Computed values

ScGe$_{2}$SbTe$_{5}$ (space group Cm) by WC (remark: doubtful: it includes the strain energy of another functional's geometry) → E$_{form}$ -0.36 eV/atom
Zr2NbSi2 (space group P4/mbm) by mBEEF → D(E) averaged from about 0.2 eV below to about 0.2 eV above E$_{F}$ 0.387 states/eV per atom
MnBeZn$_{2}$O$_{4}$ (space group I$\bar{4}$2m), lattice fixed to that of MgBeZn$_{2}$O$_{4}$ by GW (G0W0 from r2SCAN) → theoretical E$_{g}$ 2.16 eV
Na$_{2}$GeMoN$_{4}$ (space group I$\bar{4}$) by DFT-PBEsol → Debye temperature from elastic wave velocities 434.6 K
PbCd2Se2S (space group Cm) by DFT-r2SCAN → mean electronic dielectric constant ε$_{∞}$ 6.390, direction-averaged n(0) 2.528
VS$_{2}$ (vanadium disulfide) (space group R$\bar{3}$m), under biaxial strain of +1.6% in the (0001) plane by TM → total magnetic moment per atom 0.23 Bohr magnetons per atom
Rb2SiSe3 (space group P-1) by SG4 → reciprocal of the direction-averaged inverse hole effective mass 1.692 m₀
CoInSi (space group P2$_{1}$/m), under biaxial strain of +3% in the (010) plane, other dimensions fixed by PET-OMat-S (machine-learned potential) → lowest zone-center optical phonon frequency (negative if imaginary) 88.93 cm⁻¹
BaNb$_{2}$O$_{6}$ (barium metaniobate) (space group C2/m) by PET-MAD-S 1.6 (machine-learned potential) → bulk modulus B 84 GPa
half-Heusler ScPdSb by PET-OMat-S (machine-learned potential) → volume 21.6 Å3/atom
HfSnO$_{4}$ (space group Cmmm), pressure: 7.5 GPa by mBJ → theoretical E$_{g}$ 4.26 eV
Ti$_{2}$TaGe$_{3}$ (space group Pmmm) by DFT-r2SCAN → D(E) averaged from about 0.2 eV below to about 0.2 eV above E$_{F}$ 0.649 states/eV per atom, product of resistivity and electron mean free path, averaged over directions 9.454 10⁻¹⁶ Ω m²
ordered In$_{0.25}$Al$_{0.75}$N (space group Amm2), under biaxial strain of +3% in the (001) plane by TASK → theoretical smallest direct gap 3.103 eV
Ti$_{3}$RuAl$_{3}$Sn$_{2}$ (space group P$\bar{6}$2m) by DFT-r2SCAN → E$_{form}$ -0.36 eV/atom
ordered BeMgSe$_{0.5}$Te$_{1.5}$ (space group P$\bar{4}$m2) by DFT (LDA) → lowest zone-center optical phonon frequency (negative if imaginary) 32.68 cm⁻¹
α-cristobalite germania, under biaxial strain of +3% in the (110) plane by BLYP → strain energy 3.168 meV atom⁻¹, average in-plane stress (tensile positive) 1.214 GPa
InGa3As2Sb2 (space group R3m) by LAK (remark: doubtful: so small a gap may close between the k-points) → theoretical E$_{g}$ 0.07 eV
Hf$_{3}$Ge (space group Pm$\bar{3}$m) by PET-MAD-S 1.6 (machine-learned potential) → E$_{form}$ -0.33 eV/atom
InAsO$_{4}$ (indium arsenate) (space group I4$_{1}$/a) by SCAN+rVV10 → E$_{form}$ -1.66 eV/atom; vs lab value: InAsO4 (phase not stated): formation enthalpy -233.8 kcal/mol (298 K)
CuSbTe (space group C2/c), on the lattice of AuSbTe by vdW-DF3-opt1 → theoretical smallest direct gap 0.393 eV
AlGeP (space group R3m) by DFT-PBEsol → effective mass of electrons 0.27 m₀
RbScGeCl6 (space group P312, trigonal), under biaxial strain of -2.25% in the (10-10) plane by GAM → theoretical E$_{g}$ 3.18 eV
Ba2FeSbO6 (space group Fm-3m) by LDA+U (remark: not the ground state) → total magnetic moment per atom 0.50 Bohr magnetons per atom
AlScGe2O7 (space group C2) by TASK (remark: doubtful) → effective mass of electrons 0.93 m₀
Lu2RhNi (space group P4/mmm) by DFT-r2SCAN → bulk modulus B 116 GPa
SrCa3O4 (space group Pm-3m) by DFT-r2SCAN → E$_{form}$ -3.11 eV/atom
CaCdZn$_{2}$S$_{4}$ (space group Amm2) by DFT-r2SCAN → static k value 8.6
Mn$_{4}$Pd$_{4}$BiSb$_{3}$ (space group P$\bar{4}$3m) by DFT-PBEsol (remark: doubtful) → D(E) averaged from about 0.4 eV below to about 0.4 eV above E$_{F}$ 0.288 states/eV per atom
Cd$_{2}$CuInS$_{4}$ (space group I$\bar{4}$2m) by r2SCAN+rVV10+SOC → theoretical E$_{g}$ 0.55 eV
ScGe2GaSeS4 (space group Cm) by DFT-PBEsol (remark: without LO-TO splitting) → maximum zone-center phonon frequency (no LO-TO splitting) 299 cm⁻¹
beta-nickel monoaluminide by PET-OMAD-S (machine-learned potential) → volume 11.7 Å3/atom; vs lab value: volume 11.96 Å³/atom (diffraction)
TiPt$_{2}$Se$_{5}$Te (space group Cm) by r2SCAN+D3(BJ) → volume 23.2 Å3/atom